Simulation summary

DFT-PBEsol predicts that rutile tin dioxide in P42/mnm, #136 (under uniaxial strain of +1% in the [001] direction) (remark: without LO-TO splitting) has a highest Γ-point phonon frequency of 731 1/cm. In experiments on unstrained SnO2 (rutile, P42/mnm), the highest zone-centre phonon is 779.5 cm⁻¹ (powder, 80 K, Raman spectroscopy).
PET-OMAD-S (machine-learned potential) gives L12 ScIn3 (remark: without LO-TO splitting) a highest Γ-point phonon frequency of 185 1/cm.
DFT-PBEsol predicts that Ta2RuAl in I4/mmm, #139 (remark: without LO-TO splitting) has a highest Γ-point phonon frequency of 340 1/cm.
DFT-PBEsol gives HgZnS2 in R3m, #160 (remark: without LO-TO splitting) a highest Γ-point phonon frequency of 324 1/cm.